fluorite calcium difluoride was studied in LDA, where its calculated direct band gap equals 7.607 eV. Experiment gives CaF2 (Fm-3m) a smallest direct gap of 11.7 eV (fluorite, single crystal, Γ15-Γ1 interband transition, above exciton peak, reflection spectra).
Within PBEsol, Sc2TaNbO8 [P2] (-2.4% uniaxial strain along [100]) is found to have a lattice constant a of 4.692 Å, a b of 5.740 Å, a c-axis length of 5.132 Å, a density of 5.909 g/cm^3, a ⟨d$_{NN}$⟩ of 1.946 Å and a smallest first-neighbour distance of tantalum of 1.898 Å.
RuNi3Ge4 [Pm] was studied in SevenNet-0 (machine-learned potential) (remark: doubtful: it relaxed to a cell whose proportions differ from the given one's by over 8%), where its B$_0$ equals 134 GPa.
Within r2SCAN+D4, zinc-blende gallium monophosphide is found to have a Poisson's ratio ν$_H$ in the Hill approximation of 0.230, a Vickers hardness (empirical model) of 8.947 GPa, a polycrystalline longitudinal sound velocity of 6.364 km/s, a polycrystalline shear wave velocity of 3.768 km/s and a Θ$_D$ (elastic) of 457.5 K. In experiments on it, the Poisson's ratio is 0.31 (single crystal), the Knoop hardness is 8.24 GPa, the longitudinal speed of sound is 6.3 km/s, the transverse speed of sound is 3.75 km/s and the Debye temperature is 446 K (300 K).
zinc-blende CuCl [F-43m] was studied in GW (G0W0 from PBE), where its calculated direct band gap equals 1.199 eV. In the lab, CuCl (F-43m) shows a band gap of 3.31 eV.
Within GLLB-SC, RbScTi$_2$O$_6$ [I-42m, No. 121] (at p = 10 GPa) is found to have a calculated energy band gap of 4.10 eV.
BAlN2 [P-4m2] (-0.5% biaxial strain in the (001) plane) was studied in PBE+D3(BJ), where its strain energy E$_s$ equals 0.680 meV/atom and its mean in-plane stress σ$_∥$ (positive = tensile) equals -2.514 GPa.
Within PBE, YPdZnAl [F-43m, No. 216] is found to have a heat of formation of -0.61 eV/atom.